DFT results

* ZrLi<sub>2</sub>TeO<sub>6</sub> in #146, +1.6% equibiaxial strain in (0001): GW (G0W0 from PBEsol) computed energy gap 4.76 eV; vs expt.: unstrained ZrLi2TeO6 (R3): band gap = 4.06 eV
* Ga<sub>2</sub>MoMn in #11: DFT-PBE mass density 8.220 g cm⁻³, average distance from each atom to its closest neighbor 2.586 Å, lattice parameter a 5.627 Å, unit-cell edge length b 3.516 Å, cell parameter along the c axis 6.411 Å, conventional unit cell angle β 112.4 deg
* wurtzite cadmium(II) oxide: DFT (r2SCAN) bulk modulus B 101 GPa; vs expt.: CdO (monteponite, Fm-3m): bulk modulus = 148 GPa (isothermal)
* Sr2TiSnO6 in Fm-3m, +1% biaxial strain in the (001) plane: DFT-PBEsol (remark: doubtful) electron effective mass m* 3.01 m₀
* rock-salt zinc(II) oxide, +1.6% equibiaxial strain in (001): WC hole conductivity effective mass (directional harmonic mean) 0.759 m₀; vs expt.: unstrained ZnO (P63mc): hole mass = 0.59 m_e (overall value)
* NbTaC<sub>2</sub> in #123, +1.5% [110] uniaxial strain, lateral dimensions fixed: WC DOS near E<sub>F</sub> (about ±0.2 eV) 0.344 states/eV per atom, Fermi-surface average of v<sub>F</sub> 8.420 10⁵ m/s, E(ε) − E(0) 4.777 meV atom⁻¹, uniaxial stress (+ tensile, − compressive) 9.235 GPa
* Al<sub>3</sub>Ga<sub>3</sub>As<sub>2</sub>Sb<sub>4</sub> in #8, (100) in-plane biaxial strain of -2.4%, no out-of-plane cell relaxation: DFT (r2SCAN) electron effective mass m* 0.15 m₀
* Al<sub>2</sub>Ni<sub>2</sub>CoTi in #156, +2% equibiaxial strain in (0001): DFT-PBEsol DOS near E<sub>F</sub> (about ±0.2 eV) 0.813 states/eV per atom, E(ε) − E(0) 11.54 meV atom⁻¹, average in-plane stress (tensile positive) 7.346 GPa